First-principles data

DFT-PBEsol predicts that MgNaBO$_3$ (C2/c, monoclinic) has an E$_f$ of -2.48 eV atom⁻¹.
DFT (LDA) predicts that WS$_2$ (P6$_3$/mmc, hexagonal) has an E$_f$ of -1.04 eV atom⁻¹. Experiment gives it a formation enthalpy of -259.4 kJ/mol, or -0.8962 eV/atom (C7, 298.15 K).
DFT-PBE gives Bi$_2$PdPtLa$_2$ (R3m, rhombohedral) an E$_f$ of -0.98 eV atom⁻¹.
rev-vdW-DF2 gives Zr$_2$Ca$_2$Se$_3$Te$_3$ (Amm2, orthorhombic) an E$_f$ of -1.14 eV atom⁻¹.
SevenNet-l3i5+D3(BJ) (machine-learned potential) gives ZrHfCl$_4$F$_4$ (P2, monoclinic) an E$_f$ of -2.77 eV atom⁻¹.
PET-OMat-S (machine-learned potential) gives Al$_3$B$_3$N$_4$As$_2$ (P3m1, trigonal) (remark: doubtful: it includes the strain energy of another functional's geometry) an E$_f$ of -0.10 eV atom⁻¹.
DFT-PBEsol predicts that MgLa6In (P4/mmm) has an E$_f$ of -0.17 eV atom⁻¹.
DFT (LDA) predicts that B2 CdTm has an E$_f$ of -0.40 eV atom⁻¹.
DFT-r2SCAN gives Hf$_2$LaKO$_6$ (Amm2, orthorhombic) (remark: doubtful: it includes the strain energy of another functional's geometry) an E$_f$ of -3.65 eV atom⁻¹.
AM05 gives TiCoNiSi6 (P3m1) an E$_f$ of -0.47 eV atom⁻¹.
MACE-MPA-0 (machine-learned potential) predicts that HfCo3Al2 (P6/mmm) has an E$_f$ of -0.32 eV atom⁻¹.
SevenNet-0 (machine-learned potential) gives NbInSn$_2$O$_6$ (Amm2, orthorhombic) an E$_f$ of -1.78 eV atom⁻¹.
MACE-MPA-0 (machine-learned potential) predicts that VRb$_4$S$_4$ (P$\bar{4}$3m, cubic) has an E$_f$ of -1.05 eV atom⁻¹.
PBE+D3(BJ) predicts that ReWSe$_4$ (P$\bar{6}$m2, hexagonal) has an E$_f$ of -0.31 eV atom⁻¹.
SevenNet-0 (machine-learned potential) predicts that ordered In$_{0.8}$Al$_{0.2}$P (I$\bar{4}$, tetragonal) has an E$_f$ of -0.30 eV atom⁻¹.
MACE-MPA-0 (machine-learned potential) predicts that CGeSi$_{10}$ (Cm, monoclinic) has an E$_f$ of 0.14 eV atom⁻¹.
DFT-PBEsol gives TiSiO$_4$ (P321, trigonal) an E$_f$ of -2.86 eV atom⁻¹.
vdW-DF-cx gives Ge$_3$C (P2$_1$/m, monoclinic) (remark: doubtful: it includes the strain energy of another functional's geometry) an E$_f$ of 0.80 eV atom⁻¹.
PET-MAD-S 1.6 (machine-learned potential) gives GaYN$_2$ (P$\bar{4}$m2, tetragonal) an E$_f$ of -1.01 eV atom⁻¹.
PET-OMAD-S (machine-learned potential) predicts that Ga$_3$InPSb$_3$ (R3m, rhombohedral) has an E$_f$ of -0.12 eV atom⁻¹.
DFT-PBE gives CeN (Fm$\bar{3}$m, cubic) an E$_f$ of -1.47 eV atom⁻¹. When CeN (Fm-3m) is measured, the formation enthalpy is -78.2 kcal/mol (298 K).
LAK gives CrTiCN (P4/mmm, tetragonal) (remark: not the ground state) an E$_f$ of -0.85 eV atom⁻¹.
MACE-MPA-0 (machine-learned potential) predicts that Pb$_3$SnTe$_4$ (Pm$\bar{3}$m, cubic) has an E$_f$ of -0.40 eV atom⁻¹.
SevenNet-0 (machine-learned potential) gives Hg$_4$Pt (Im$\bar{3}$m, cubic) an E$_f$ of -0.11 eV atom⁻¹. Experimentally, Hg4Pt (Im-3m) has a formation enthalpy of -82 kJ/mol (quoted).
DFT-PBE gives In2Ga3AlSb6 (P3m1) an E$_f$ of -0.12 eV atom⁻¹.
r2SCAN+rVV10 gives PbSi$_4$C$_3$Ge$_2$ (R3m, rhombohedral) (remark: doubtful: it includes the strain energy of another functional's geometry) an E$_f$ of 0.12 eV atom⁻¹.
DFT-r2SCAN gives CuPt (Cmmm, orthorhombic) (remark: doubtful: it includes the strain energy of another functional's geometry) an E$_f$ of -0.10 eV atom⁻¹.
r2SCAN+D3(BJ) predicts that ZnCd$_2$Cl$_6$ (P$\bar{3}$m1, trigonal) has an E$_f$ of -1.36 eV atom⁻¹.
MACE-MPA-0 (machine-learned potential) gives AlInSc$_2$O$_6$ (R3, rhombohedral) an E$_f$ of -3.02 eV atom⁻¹.
SevenNet-l3i5 (machine-learned potential) predicts that TiSrI$_2$ (P$\bar{3}$m1, trigonal) has an E$_f$ of -0.60 eV atom⁻¹.
SevenNet-l3i5 (machine-learned potential) gives AlGa$_5$Sb$_6$ (P3m1, trigonal) an E$_f$ of -0.13 eV atom⁻¹.
SCAN predicts that Ag$_4$SrSb$_2$ (R$\bar{3}$m, rhombohedral) (remark: doubtful: it includes the strain energy of another functional's geometry) has an E$_f$ of -0.35 eV atom⁻¹.